First-principles data

According to DFT-r2SCAN, tetragonal Rb2Au [P4_2/mnm] has a cell volume per atom of 57.1 Å^3/atom. At the r2SCAN+U level, monoclinic Bi24Cu7FeO48 [C2] shows a bulk modulus B of 41 GPa. According to DFT-r2SCAN, orthorhombic PbBe3O4 [Ama2] has a cell volume per atom of 10.4 Å^3/atom. According to DFT-r2SCAN, cubic Y3InN [Pm-3m] has a shear modulus of elasticity of 70 GPa and an E-modulus of 167 GPa. At the DFT-r2SCAN level, monoclinic Ta2TeO8 [P2_1/c] shows a total magnetic moment per atom of 0.00 μ_B/atom. At the r2SCAN+rVV10 level, monoclinic Ag16Cd7Mn2Sn7Te24S6I2 [Cm] shows a shear modulus of elasticity of 12 GPa and an E-modulus of 32 GPa. According to r2SCANh, triclinic BiCu15CdZn8Ge7S32 [P1] has an E_hull (compound itself excluded from the hull) of 24 meV per atom. According to DFT-r2SCAN, monoclinic Ti12Ta6B36H [Cm] (spin-restricted) has a cell volume per atom of 8.6 Å^3/atom. According to HSE06 with independent particles, at long wavelengths, 3C-SiC [F-43m] (wavelength: 589) has a long-wavelength refractive index (HSE06-IPA) of 2.44 and a static birefringence Δn (HSE06, IPA) of 0.000. Experiment gives it a refractive index of 2.7104 (β, at 467 nm). Experiment gives SiC (α (4H or 6H)) a size of the birefringence of 0.043 (single crystal, at 589 nm). According to DFT-r2SCAN, tetragonal Ni7Zn4Te2 [P4mm] (remark: the magnetic order is undecided) has a total magnetic moment per atom of 0.03 μ_B/atom. According to r2SCAN+rVV10, tetragonal LiBaAl3N4 [I4_1/a] has a ΔE_f of -1.35 eV/atom. According to r2SCAN+rVV10, the (11-1) facet of monoclinic Cs2NH2 [C2] (remark: perhaps lowered by a distortion) has a surface energy γ of 0.12 J/m2. At the DFT-r2SCAN level, cubic Ta3Re [Fm-3m] shows a total magnetic moment per atom of 0.00 μ_B/atom. At the DFT-r2SCAN level, oxammite ((NH4)2C2O4·H2O) shows a calculated density of 1.54 g cm⁻³, an E_hull (compound itself excluded from the hull) of 27 meV per atom and an atomisation energy per atom of 4.12 eV/atom. According to r2SCAN+rVV10, monoclinic Sb2Se3 [P2_1/c] has a ΔE_f of -0.26 eV/atom. When Sb2Se3 (Pnma) is measured, the formation enthalpy is -128 kJ/mol, or -0.265 eV per atom (at 298.15 K, by direct synthesis calorimetry). At the DFT-r2SCAN level, orthorhombic BeB2C2 [Pmmn] shows a shear modulus of elasticity of 164 GPa and an E-modulus of 386 GPa. At the r2SCAN+rVV10 level, KNd2Co2Si2 [I4/mmm] shows a calculated density of 4.72 g cm⁻³, an E_hull (compound itself excluded from the hull) of 79 meV per atom and a density of states at the Fermi energy of 0.41 per eV per atom. According to r2SCAN+rVV10, cubic OsTeSe [P2_13] has a calculated density of 11.06 g cm⁻³ and an atomisation energy per atom of 4.75 eV/atom. At the r2SCAN+U level, monoclinic WO2 shows a shear modulus of elasticity of 105 GPa and an E-modulus of 275 GPa. According to DFT-r2SCAN, hexagonal BP [P6_3mc] has a calculated density of 2.97 g cm⁻³, an E_hull (compound itself excluded from the hull) of -291 meV per atom and an atomisation energy per atom of 5.27 eV/atom. Experiment gives BP (F-43m) a density of 2.9 g/cm³ and a cohesive energy of 5.04 eV per atom (heats of formation). At the DFT-r2SCAN level, the (001) facet of tetragonal PdZrTe [P4/nmm] shows a surface energy γ of 0.27 J/m2. At the DFT-r2SCAN level, the (321) facet of cubic Sc4NiPd3 [Im-3m] (spin-restricted) shows a surface energy γ of 1.43 J/m2. According to DFT-r2SCAN, W3Ru2SiC [Fd-3m] has a total magnetic moment per atom of 0.00 μ_B/atom. According to DFT-r2SCAN, MgMn6Si6 [P6/mmm] has a ΔE_f of -0.25 eV/atom. At the DFT-r2SCAN level, Ta3VP4 [P63/mmc] shows a ΔE_f of -0.99 eV/atom. According to DFT-r2SCAN, hexagonal Ta3N2 [P6_3/mmc] (spin-restricted) has a cell volume per atom of 12.4 Å^3/atom. At the DFT-r2SCAN level, Ag3PO4 [P-43n] shows a calculated density of 6.37 g cm⁻³, an E_hull (compound itself excluded from the hull) of 12 meV per atom and an atomisation energy per atom of 4.14 eV/atom. As measured, it has a density of 6.37 g/cm³. According to DFT-PBEsol, Ni3AuN [Pm-3m] has a bulk modulus B of 238 GPa. At the DFT-r2SCAN level, hexagonal V2W2AlC3 [P6_3/mmc] shows a cell volume per atom of 11.1 Å^3/atom. According to DFT-r2SCAN, monoclinic HoMo2SbO9 [C2/c] (remark: 4f moments left out) has a total magnetic moment per atom of 0.00 μ_B/atom. According to DFT-r2SCAN, Ba3Ta4O12 [Im-3m] has a bulk modulus B of 204 GPa. According to rev-vdW-DF2, Si15As16P2S15 [P1] has a cell volume per atom of 22.8 Å^3/atom.